DFT results

With HSE12s, we obtain for AcLaTl2Se2S2 in No. 10 a mean atomic volume of 32.1 Å³ per atom.

Calculations on Ta6BSi2 in No. 189 with DFT-r2SCAN yield a mean atomic volume of 15.3 Å³ per atom.

With DFT-HSE06, we obtain for Fr2MoCuI6 in Fm-3m (at 1.5 GPa) (remark: not the ground state) a mean atomic volume of 36.5 Å³ per atom.

Calculations on In2Ga2AlSb5 in R3m with rev-vdW-DF2 yield a mean atomic volume of 32.0 Å³ per atom.

Calculations on Ca3SSe2 in No. 164 (external pressure of 2 GPa) with DFT-r2SCAN yield a mean atomic volume of 24.4 Å³ per atom.

Calculations on WIr2 intermetallic in No. 63 with DFT-PBEsol yield a mean atomic volume of 14.5 Å³ per atom.

Calculations on thallium cadmium rhodium iodide (TlCdRhI6) in No. 149 with revPBE0 yield a mean atomic volume of 42.4 Å³ per atom.

With r2SCAN+rVV10, we obtain for RhCu2Zn3 intermetallic in No. 123 a mean atomic volume of 12.6 Å³ per atom.

With DFT-PBEsol, we obtain for Ti2TaVGe2 in P-4m2 a mean atomic volume of 15.6 Å³ per atom.

With DFT-r2SCAN, we obtain for CrCo8 intermetallic in No. 139 (remark: doubtful: the cell isn't fully relaxed) a mean atomic volume of 10.9 Å³ per atom.

Calculations on lead scandium niobium oxide (Pb2ScNbO6) in No. 123 with mBEEF yield a mean atomic volume of 13.6 Å³ per atom.

With HSEsol, we obtain for rhombohedral Ni3C a mean atomic volume of 9.3 Å³ per atom.

With DFT-r2SCAN, we obtain for Ag2Li2SrP2 in R-3m a mean atomic volume of 18.6 Å³ per atom.

With MACE-MPA-0 (machine-learned potential), we obtain for MnIr5 intermetallic in No. 65 a mean atomic volume of 14.2 Å³ per atom.

With PET-OMat-S (machine-learned potential), we obtain for barium zirconium tin oxide (Ba2ZrSnO6) in No. 225 a mean atomic volume of 14.9 Å³ per atom.

With r2SCAN+D3(BJ)-ATM, we obtain for cesium palladium fluoride (Cs2PdF6) in No. 164 (external pressure of 20 GPa) a mean atomic volume of 13.5 Å³ per atom. Experiment gives Cs2PdF6 (Fm-3m) at ambient pressure a volume of 20.25 Å³/atom (diffraction).

With DFT-HSE06, we obtain for BaZn2Al2 in P4/mmm a mean atomic volume of 22.6 Å³ per atom.

Calculations on T′-La2CuO4 with DFT-PBEsol yield a mean atomic volume of 14.0 Å³ per atom. Measurements on La2CuO4 (Cmce) find a volume of 13.58 Å³/atom (diffraction).

Calculations on HgMn3S2Te2 in No. 160 with DFT (LDA) (remark: not the ground state) yield a mean atomic volume of 25.3 Å³ per atom.

Calculations on Sr2Zn4InGaGe2 in Amm2 with DFT-PBEsol yield a mean atomic volume of 20.5 Å³ per atom.

Calculations on InTiGa2 in P4/mmm with PET-MAD-S 1.6 (machine-learned potential) yield a mean atomic volume of 17.4 Å³ per atom.

With DFT (LDA), we obtain for thallium indium palladium fluoride (TlInPd2F6) in No. 225 a mean atomic volume of 14.6 Å³ per atom.

Calculations on Pd3In intermetallic in No. 221 ((111) in-plane biaxial strain of +1.5%) with OFR2 yield a mean atomic volume of 16.0 Å³ per atom.

With HISS, we obtain for rocksalt YN in No. 225 ((001) in-plane biaxial strain of +1.5%) a mean atomic volume of 14.8 Å³ per atom. When unstrained YN (Fm-3m) is measured, the volume is 14.65 Å³/atom (diffraction).